First-principles data

Calculations on Au$_{2}$InTi (P4/mmm, No. 123) with SevenNet-l3i5 (machine-learned potential) (remark: doubtful: it relaxed to a cell whose proportions differ from the given one's by over 8%) yield an elastic constant C$_{44}$ of 18.75 GPa, a polycrystalline Poisson's ratio ν (Hill average) of 0.438, a longitudinal sound velocity v$_{l}$ (polycrystalline) of 3.286 km s⁻¹, a transverse acoustic velocity v$_{T}$ in polycrystalline form of 1.091 km s⁻¹ and a Debye temperature Θ$_{D}$ from the average sound velocity of 139.1 K.

With PET-OMAD-S+D3(BJ) (machine-learned potential), we obtain for As$_{4}$Ga$_{6}$InP$_{3}$ (R3m, No. 160) an elastic constant C$_{44}$ of 32.42 GPa, a polycrystalline Poisson's ratio ν (Hill average) of 0.283, an empirically predicted hardness H$_{V}$ of 5.656 GPa, a longitudinal sound velocity v$_{l}$ (polycrystalline) of 4.942 km s⁻¹, a transverse acoustic velocity v$_{T}$ in polycrystalline form of 2.718 km s⁻¹ and a Debye temperature Θ$_{D}$ from the average sound velocity of 323.6 K.

Calculations on AlBiInP (P3m1, No. 156) with r²SCAN yield an elastic constant C$_{44}$ of 21.61 GPa, a polycrystalline Poisson's ratio ν (Hill average) of 0.282, a longitudinal sound velocity v$_{l}$ (polycrystalline) of 4.056 km s⁻¹, a transverse acoustic velocity v$_{T}$ in polycrystalline form of 2.236 km s⁻¹ and a Debye temperature Θ$_{D}$ from the average sound velocity of 242.3 K.

With SevenNet-l3i5 (machine-learned potential), we obtain for AgLa$_{2}$LiO$_{2}$S$_{2}$ (P$\bar{4}$m2, No. 115) an elastic constant C$_{44}$ of 22.83 GPa, a polycrystalline Poisson's ratio ν (Hill average) of 0.319, a longitudinal sound velocity v$_{l}$ (polycrystalline) of 4.486 km s⁻¹, a transverse acoustic velocity v$_{T}$ in polycrystalline form of 2.314 km s⁻¹ and a Debye temperature Θ$_{D}$ from the average sound velocity of 292.0 K.

Calculations on Al$_{2}$Ru (Fm$\bar{3}$m, No. 225) with r²SCAN yield an elastic constant C$_{44}$ of 44.65 GPa, a polycrystalline Poisson's ratio ν (Hill average) of 0.352, a longitudinal sound velocity v$_{l}$ (polycrystalline) of 6.132 km s⁻¹, a transverse acoustic velocity v$_{T}$ in polycrystalline form of 2.929 km s⁻¹ and a Debye temperature Θ$_{D}$ from the average sound velocity of 385.8 K. Measurements on Al2Ru (orthorhombic TiSi2 type, Fddd) find a Debye temperature of 520 K (ceramic, from elastic constants, ultrasonic pulse echo).

Calculations on AlCoTi$_{2}$ (I4/mmm, No. 139) with PET-OMat-S (machine-learned potential) yield an elastic constant C$_{44}$ of 97.41 GPa, a polycrystalline Poisson's ratio ν (Hill average) of 0.292, a longitudinal sound velocity v$_{l}$ (polycrystalline) of 6.384 km s⁻¹, a transverse acoustic velocity v$_{T}$ in polycrystalline form of 3.462 km s⁻¹ and a Debye temperature Θ$_{D}$ from the average sound velocity of 471.7 K.

With MACE-MPA-0 (machine-learned potential), we obtain for AlBIr$_{3}$ (R$\bar{3}$m, No. 166) an elastic constant C$_{44}$ of 63.42 GPa, a polycrystalline Poisson's ratio ν (Hill average) of 0.314, a longitudinal sound velocity v$_{l}$ (polycrystalline) of 4.926 km s⁻¹, a transverse acoustic velocity v$_{T}$ in polycrystalline form of 2.568 km s⁻¹ and a Debye temperature Θ$_{D}$ from the average sound velocity of 356.2 K.

With PET-OMAD-S (machine-learned potential), we obtain for La$_{2}$Pt$_{3}$RhSi$_{4}$ (P$\bar{4}$m2, No. 115) an elastic constant C$_{44}$ of 70.78 GPa, a polycrystalline Poisson's ratio ν (Hill average) of 0.343, a longitudinal sound velocity v$_{l}$ (polycrystalline) of 4.581 km s⁻¹, a transverse acoustic velocity v$_{T}$ in polycrystalline form of 2.239 km s⁻¹ and a Debye temperature Θ$_{D}$ from the average sound velocity of 287.4 K.

Calculations on Al2W5 (R-3m) with PET-MAD-S 1.6 (machine-learned potential) yield an elastic constant C$_{44}$ of 61.62 GPa, a polycrystalline Poisson's ratio ν (Hill average) of 0.307, a longitudinal sound velocity v$_{l}$ (polycrystalline) of 4.642 km s⁻¹, a transverse acoustic velocity v$_{T}$ in polycrystalline form of 2.451 km s⁻¹ and a Debye temperature Θ$_{D}$ from the average sound velocity of 326.7 K.

Calculations on NZr$_{3}$ (P6$_{3}$22, No. 182) with r²SCAN yield an elastic constant C$_{44}$ of 65.52 GPa, a polycrystalline Poisson's ratio ν (Hill average) of 0.298, a longitudinal sound velocity v$_{l}$ (polycrystalline) of 5.934 km s⁻¹, a transverse acoustic velocity v$_{T}$ in polycrystalline form of 3.182 km s⁻¹ and a Debye temperature Θ$_{D}$ from the average sound velocity of 401.4 K.

With PET-MAD-S 1.6 (machine-learned potential), we obtain for Nb2Ge (I4/mmm) an elastic constant C$_{44}$ of 49.79 GPa, a polycrystalline Poisson's ratio ν (Hill average) of 0.326, a longitudinal sound velocity v$_{l}$ (polycrystalline) of 5.454 km s⁻¹, a transverse acoustic velocity v$_{T}$ in polycrystalline form of 2.774 km s⁻¹ and a Debye temperature Θ$_{D}$ from the average sound velocity of 357.8 K.

With PET-MAD-S 1.6 (machine-learned potential), we obtain for IrCuCdGa (I-4m2) an elastic constant C$_{44}$ of 41.95 GPa, a polycrystalline Poisson's ratio ν (Hill average) of 0.412, a longitudinal sound velocity v$_{l}$ (polycrystalline) of 3.976 km s⁻¹, a transverse acoustic velocity v$_{T}$ in polycrystalline form of 1.540 km s⁻¹ and a Debye temperature Θ$_{D}$ from the average sound velocity of 211.4 K.

With PET-MAD-S 1.6 (machine-learned potential), we obtain for KPZn (P$\bar{6}$m2, No. 187) an elastic constant C$_{44}$ of 17.66 GPa, a polycrystalline Poisson's ratio ν (Hill average) of 0.213, a longitudinal sound velocity v$_{l}$ (polycrystalline) of 5.227 km s⁻¹, a transverse acoustic velocity v$_{T}$ in polycrystalline form of 3.156 km s⁻¹ and a Debye temperature Θ$_{D}$ from the average sound velocity of 359.8 K.

With MACE-MPA-0 (machine-learned potential), we obtain for HfMnSb (P4/nmm, No. 129) an elastic constant C$_{44}$ of 2.19 GPa and a polycrystalline Poisson's ratio ν (Hill average) of 0.401.

With PET-MAD-S 1.6 (machine-learned potential), we obtain for elemental lithium (I4/mmm, No. 139) an elastic constant C$_{44}$ of 14.52 GPa, a polycrystalline Poisson's ratio ν (Hill average) of 0.253, a longitudinal sound velocity v$_{l}$ (polycrystalline) of 6.706 km s⁻¹, a transverse acoustic velocity v$_{T}$ in polycrystalline form of 3.859 km s⁻¹ and a Debye temperature Θ$_{D}$ from the average sound velocity of 462.8 K. Experimentally, Li (Im-3m) has a transverse speed of sound of 2.29 km/s (polycrystal, 295 K, ultrasonic pulse-echo). Experimentally, Li (bcc, Im-3m) has a Poisson's ratio of 0.359 and a longitudinal speed of sound of 6030 m/s (293 K). Experimentally, Li (phase not stated) has a Debye temperature of 344 K (mostly from low-temperature calorimetry).

Calculations on O$_{6}$Sn$_{2}$V (P4$_{2}$/mnm, No. 136) with PET-OMat-S (machine-learned potential) (remark: not the ground state) yield an elastic constant C$_{44}$ of 94.25 GPa and a polycrystalline Poisson's ratio ν (Hill average) of 0.296.

With SevenNet-l3i5 (machine-learned potential), we obtain for CaHPZn (P6$_{3}$mc, No. 186) an elastic constant C$_{44}$ of 34.32 GPa, a polycrystalline Poisson's ratio ν (Hill average) of 0.261, a longitudinal sound velocity v$_{l}$ (polycrystalline) of 5.739 km s⁻¹, a transverse acoustic velocity v$_{T}$ in polycrystalline form of 3.262 km s⁻¹ and a Debye temperature Θ$_{D}$ from the average sound velocity of 419.4 K.

With MACE-MPA-0 (machine-learned potential), we obtain for Co$_{3}$GaSc$_{2}$ (R$\bar{3}$m, No. 166) an elastic constant C$_{44}$ of 35.66 GPa, a polycrystalline Poisson's ratio ν (Hill average) of 0.337, a longitudinal sound velocity v$_{l}$ (polycrystalline) of 5.310 km s⁻¹, a transverse acoustic velocity v$_{T}$ in polycrystalline form of 2.631 km s⁻¹ and a Debye temperature Θ$_{D}$ from the average sound velocity of 362.9 K.

Calculations on Hg$_{5}$S$_{2}$Te$_{4}$Zn (P3m1, No. 156) (in the CdHg$_{5}$S$_{2}$Te$_{4}$ lattice) with GGA-PBEsol yield an elastic constant C$_{44}$ of 13.96 GPa, a polycrystalline Poisson's ratio ν (Hill average) of 0.325, a longitudinal sound velocity v$_{l}$ (polycrystalline) of 2.884 km s⁻¹, a transverse acoustic velocity v$_{T}$ in polycrystalline form of 1.470 km s⁻¹ and a Debye temperature Θ$_{D}$ from the average sound velocity of 155.4 K.

With GGA-PBEsol, we obtain for FeIr$_{4}$SnZn$_{2}$ (P4/mmm, No. 123) an elastic constant C$_{44}$ of 127.2 GPa, a polycrystalline Poisson's ratio ν (Hill average) of 0.331, a longitudinal sound velocity v$_{l}$ (polycrystalline) of 4.798 km s⁻¹, a transverse acoustic velocity v$_{T}$ in polycrystalline form of 2.413 km s⁻¹ and a Debye temperature Θ$_{D}$ from the average sound velocity of 333.0 K.

Calculations on GaNiZr (P6$_{3}$/mmc, No. 194) with PET-OMat-S (machine-learned potential) yield an elastic constant C$_{44}$ of 49.94 GPa, a polycrystalline Poisson's ratio ν (Hill average) of 0.347, a longitudinal sound velocity v$_{l}$ (polycrystalline) of 4.904 km s⁻¹, a transverse acoustic velocity v$_{T}$ in polycrystalline form of 2.371 km s⁻¹ and a Debye temperature Θ$_{D}$ from the average sound velocity of 314.6 K.

With MACE-MPA-0 (machine-learned potential), we obtain for MoN$_{4}$V$_{2}$Zr (P$\bar{6}$m2, No. 187) an elastic constant C$_{44}$ of 138.3 GPa, a polycrystalline Poisson's ratio ν (Hill average) of 0.313, a longitudinal sound velocity v$_{l}$ (polycrystalline) of 8.835 km s⁻¹, a transverse acoustic velocity v$_{T}$ in polycrystalline form of 4.608 km s⁻¹ and a Debye temperature Θ$_{D}$ from the average sound velocity of 710.5 K.

With PET-OMat-S (machine-learned potential), we obtain for AuHf$_{8}$Ru$_{3}$ (P4/mmm, No. 123) an elastic constant C$_{44}$ of 63.36 GPa, a polycrystalline Poisson's ratio ν (Hill average) of 0.308, a longitudinal sound velocity v$_{l}$ (polycrystalline) of 4.046 km s⁻¹, a transverse acoustic velocity v$_{T}$ in polycrystalline form of 2.129 km s⁻¹ and a Debye temperature Θ$_{D}$ from the average sound velocity of 265.1 K.

Calculations on PdTa$_{5}$ (P4/mmm, No. 123) with PET-OMAD-S (machine-learned potential) yield an elastic constant C$_{44}$ of 64.27 GPa, a polycrystalline Poisson's ratio ν (Hill average) of 0.390, a longitudinal sound velocity v$_{l}$ (polycrystalline) of 3.926 km s⁻¹, a transverse acoustic velocity v$_{T}$ in polycrystalline form of 1.667 km s⁻¹ and a Debye temperature Θ$_{D}$ from the average sound velocity of 217.4 K.

With SevenNet-0 (machine-learned potential), we obtain for BeNa2GeO4 (I-4, tetragonal) (at the lattice parameters of BeAg2GeO4) an elastic constant C$_{44}$ of 58.61 GPa, a polycrystalline Poisson's ratio ν (Hill average) of 0.260, a longitudinal sound velocity v$_{l}$ (polycrystalline) of 6.166 km s⁻¹, a transverse acoustic velocity v$_{T}$ in polycrystalline form of 3.514 km s⁻¹ and a Debye temperature Θ$_{D}$ from the average sound velocity of 505.0 K.

With SevenNet-l3i5 (machine-learned potential), we obtain for Zr5In2Sn (I4/mmm) an elastic constant C$_{44}$ of 37.02 GPa, a polycrystalline Poisson's ratio ν (Hill average) of 0.368, a longitudinal sound velocity v$_{l}$ (polycrystalline) of 4.240 km s⁻¹, a transverse acoustic velocity v$_{T}$ in polycrystalline form of 1.940 km s⁻¹ and a Debye temperature Θ$_{D}$ from the average sound velocity of 230.9 K.

Calculations on Zr5GaGe2 (I4/mcm) with PET-OMat-S (machine-learned potential) yield an elastic constant C$_{44}$ of 20.45 GPa, a polycrystalline Poisson's ratio ν (Hill average) of 0.322, a longitudinal sound velocity v$_{l}$ (polycrystalline) of 4.969 km s⁻¹, a transverse acoustic velocity v$_{T}$ in polycrystalline form of 2.545 km s⁻¹ and a Debye temperature Θ$_{D}$ from the average sound velocity of 313.6 K.

With PET-MAD-S 1.6 (machine-learned potential), we obtain for Hf2AlC MAX phase (P63/mmc) an elastic constant C$_{44}$ of 114.3 GPa, a polycrystalline Poisson's ratio ν (Hill average) of 0.169, a longitudinal sound velocity v$_{l}$ (polycrystalline) of 5.303 km s⁻¹, a transverse acoustic velocity v$_{T}$ in polycrystalline form of 3.348 km s⁻¹ and a Debye temperature Θ$_{D}$ from the average sound velocity of 432.4 K.

Calculations on IrTiV$_{3}$Zr (R3m, No. 160) with PET-OMat-S (machine-learned potential) yield an elastic constant C$_{44}$ of 59.53 GPa, a polycrystalline Poisson's ratio ν (Hill average) of 0.359, a longitudinal sound velocity v$_{l}$ (polycrystalline) of 5.341 km s⁻¹, a transverse acoustic velocity v$_{T}$ in polycrystalline form of 2.502 km s⁻¹ and a Debye temperature Θ$_{D}$ from the average sound velocity of 333.9 K.

Calculations on CaCrF$_{6}$ (R$\bar{3}$, No. 148) with HSE (remark: doubtful: it relaxed to a cell whose proportions differ from the given one's by over 8%) yield an elastic constant C$_{44}$ of 20.49 GPa, a maximum site-projected spin moment of 1.730 Bohr magnetons, a polycrystalline Poisson's ratio ν (Hill average) of -0.113, a longitudinal sound velocity v$_{l}$ (polycrystalline) of 3.225 km s⁻¹, a transverse acoustic velocity v$_{T}$ in polycrystalline form of 2.393 km s⁻¹ and a Debye temperature Θ$_{D}$ from the average sound velocity of 301.6 K.

Calculations on AgGdO$_{2}$ (R$\bar{3}$m, No. 166) with SevenNet-l3i5 (machine-learned potential) yield an elastic constant C$_{44}$ of 9.77 GPa and a polycrystalline Poisson's ratio ν (Hill average) of 0.381.

Calculations on Al$_{4}$CoFeO$_{8}$ (F$\bar{4}$3m, No. 216) with GGA-PBEsol (remark: not the ground state) yield an elastic constant C$_{44}$ of 121.2 GPa, a maximum site-projected spin moment of 3.320 Bohr magnetons, a polycrystalline Poisson's ratio ν (Hill average) of 0.317, a longitudinal sound velocity v$_{l}$ (polycrystalline) of 8.524 km s⁻¹, a transverse acoustic velocity v$_{T}$ in polycrystalline form of 4.415 km s⁻¹ and a Debye temperature Θ$_{D}$ from the average sound velocity of 694.2 K.